Simulation summary

We ran PET-OMat-S (machine-learned potential) on trigonal HfZrCr₄N₆ (P3m1) (remark: without LO-TO splitting) and found that its highest optical phonon frequency at Γ is 569 1/cm.
We ran LDA on Cu2InGaO4 (C2/m) and found that its average electron effective mass is 0.46 mₑ.
We ran GFN1-xTB (tight binding) on trigonal ordered Ga₀.₇₅Al₀.₂₅N (P3m1) (under +1.2% shear between [0001] and [11̄00]) and found that its E_strain is 0.240 meV per atom and its τ is 0.500 GPa.
We ran PET-MAD-S 1.6 (machine-learned potential) on SrPt2 (Fd-3m) and found that its bulk elastic modulus is 120 GPa.
We ran PET-OMAD-S (machine-learned potential) on orthorhombic La₂CdGe (Amm2) (remark: without LO-TO splitting) and found that its highest optical phonon frequency at Γ is 146 1/cm.
We ran GGA-PBEsol on β′-AgZn (Pm-3m) (+1.5% uniaxial strain along [110]) (remark: doubtful: the k-mesh, or the interpolation on it, may be too coarse) and found that its cell volume per atom is 15.1 Å³/atom. Experiment gives unstrained AgZn (Pm-3m) a volume of 15.72 Å³/atom (diffraction).
We ran GGA-PBEsol on monoclinic FeCo₂NiB₄ (Pm) (under uniaxial strain of +1% in the [010] direction) and found that its a-axis length is 3.893 angstrom, its lattice constant b is 3.078 angstrom, its unit-cell edge length c is 5.082 angstrom, its mass per unit volume is 7.517 g/cc, its mean nearest-neighbor separation is 1.950 angstrom and its distance from cobalt to the closest atom in its first coordination shell is 2.028 angstrom.
We ran GGA-PBEsol on tetragonal Rb₃YF₆ (I4/mmm) and found that its computed smallest direct gap is 5.111 eV.
We ran GGA-PBEsol on rhombohedral Sc₂BiNiO₆ (R3) and found that its computed bandgap energy is 0.00 eV.
We ran PET-OMAD-S (machine-learned potential) on orthorhombic Cd₃SSeTe (Imm2) (-1% (001) biaxial strain) and found that its cell volume per atom is 28.7 Å³/atom.
We ran r2SCAN0 on trigonal ScCu₂AlO₄ (P3̄m1) and found that its computed bandgap energy is 4.48 eV.
We ran GGA-PBEsol on hexagonal PbGe (P6₃mc) (+0.75% (112̄0) biaxial strain) and found that its mean density of states in a window of roughly ±0.2 eV centred on E_F is 0.181 states/eV per atom, its ⟨v_F⟩ is 4.831 10⁵ m/s, its E_strain is 0.894 meV per atom and its mean biaxial stress (tension positive) is 0.610 GPa.
When CuCd4As3 (P-6m2) (at 1.5 GPa) is calculated with GGA-PBEsol, the mean density of states in a window of roughly ±0.2 eV centred on E_F is 0.333 states/eV per atom.
We ran r²SCAN on monoclinic Pb₂ZrSnO₆ (Cm) and found that its cell volume per atom is 14.2 Å³/atom.
We ran HSE06@PBE on CuAu-type In₀.₅Ga₀.₅P and found that its computed smallest direct gap is 1.464 eV. Experiment gives In0.5Ga0.5P (alloy, F-43m) a band gap of 1.9 eV (295 K).
We ran PW91 on Mn6ZnGeC2 (P4/mmm) and found that its net magnetization is 0.91 μB/atom.
We ran rev-vdW-DF2 on orthorhombic zinc tin nitride (Pna2₁) (remark: doubtful: the gap is so narrow that the bands may be inverted) and found that its average electron effective mass is 0.04 mₑ.
We ran WC on orthorhombic ZrVMo₂Si₄ (Pmm2) and found that its mean density of states in a window of roughly ±0.2 eV centred on E_F is 0.593 states/eV per atom.
When orthorhombic Pt₃Cd₃Ga₂ (Pmm2) (under uniaxial strain of +0.8% in the [001] direction) is calculated with PET-OMat-S (machine-learned potential), the cell volume per atom is 18.8 Å³/atom.
When delafossite PdCoO₂ (R3̄m) is calculated with MACE-MPA-0 (machine-learned potential), the cell volume per atom is 11.0 Å³/atom.
We ran RPBE on tetragonal Fe₂Co₃Cu₃ (P4̄m2) (remark: doubtful: it includes the strain energy of another functional's geometry) and found that its ΔH_f is 0.10 eV/atom.
When tetragonal ordered Ga₀.₈₇₅Al₀.₁₂₅P (P4̄m2) (+2.4% (001) biaxial strain) is calculated with PBEsol+D3(BJ), the computed smallest direct gap is 1.116 eV.
We ran GGA-PBEsol on rhombohedral La₂Au₄HgGe (R3̄m) and found that its cell volume per atom is 21.9 Å³/atom.
When cubic KOs₂S₆ (Fd3̄m) is calculated with r²SCAN, the cell volume per atom is 23.7 Å³/atom.